Calculations on BrClLi2 [R-3m] (+1.5% shear, axes [1-100] and [0001]) with HSE06@PBE yield a calculated lowest direct bandgap of 6.104 eV.
With GGA-PBEsol, we obtain for Al2InN8Sc3Y2 [Pmm2] (+5.4% shear, axes [100] and [010]) a calculated energy gap of 0.5 eV.
Calculations on MnO6PbTi2 [R3] with PET-OMat-S (machine-learned potential) yield a lowest zone-center optical phonon frequency (negative if imaginary) of 97.10 cm⁻¹.
Calculations on CSn [P63mc] with GGA-PBE yield an atomic volume of 16 Å3/atom.
Calculations on Cl6TeTl2 [Fm-3m] (uniaxially strained by -2% along [001]) with PET-MAD-S 1.6 (machine-learned potential) yield an atomic volume of 29 Å3/atom. Measurements on unstrained Cl6TeTl2 (Fm-3m) find a volume of 28.68 Å³/atom (diffraction).
Calculations on In [Im-3m] with GGA-PBEsol yield an atomic volume of 26 Å3/atom. In experiments on In (I4/mmm), the volume is 26.02 Å³/atom (diffraction).
Calculations on CuAu-ordered GaInP2 [P-4m2] with GGA-PBE yield an atomic volume of 24 Å3/atom.
With Stillinger-Weber (force field), we obtain for zinc-blende SZn (uniaxially strained by +0.8% along [001]) a lowest zone-center optical phonon frequency (negative if imaginary) of 471.8 cm⁻¹.
Calculations on Zn2SeTe [P3m1] with GGA-PBE yield a second-order elastic constant C13 of 26.21 GPa, a second-order elastic constant C33 of 95.83 GPa, a second-order elastic constant C44 of 19.77 GPa, a Voigt-Reuss-Hill Poisson ratio ν_VRH of 0.290, a polycrystalline longitudinal sound velocity of 3.878 km/s and a speed of sound (shear waves, polycrystal) of 2.109 km/s.
Calculations on AsLi2O6Ta [R3] with TPSS yield an electron band mass of 0.71 mₑ.
With DFT-LDA, we obtain for CdI2-type Br2Mg (+1% (0001) biaxial strain) an atomic volume of 25 Å3/atom.
With MACE-MPA-0 (machine-learned potential), we obtain for PtZr3 [P63/mmc] an atomic volume of 21 Å3/atom.
With PET-MAD-S 1.6 (machine-learned potential), we obtain for IrO2 [P42/mnm] (+2% biaxial strain in the (110) plane, other dimensions held) an energy difference ΔE with respect to the unstrained lattice of 18.54 meV/atom and a mean in-plane stress (negative in compression) of 12.71 GPa.
With r2SCAN+rVV10, we obtain for CGaNb2 MAX phase [P63/mmc] (using the Nb2AlC cell parameters) a calculated energy gap of 0.0 eV.
With DFT-LDA, we obtain for NbO4Ti [Cmmm] (+1.12% shear, axes [001] and [010]) a DOS within ~0.2 eV of EF of 0.561 states/eV per atom.
With r²SCAN, we obtain for AlTaO4 [I-4m2] an atomic volume of 11 Å3/atom. In the lab, AlTaO4 (C2/m) shows a volume of 11.73 Å³/atom (diffraction).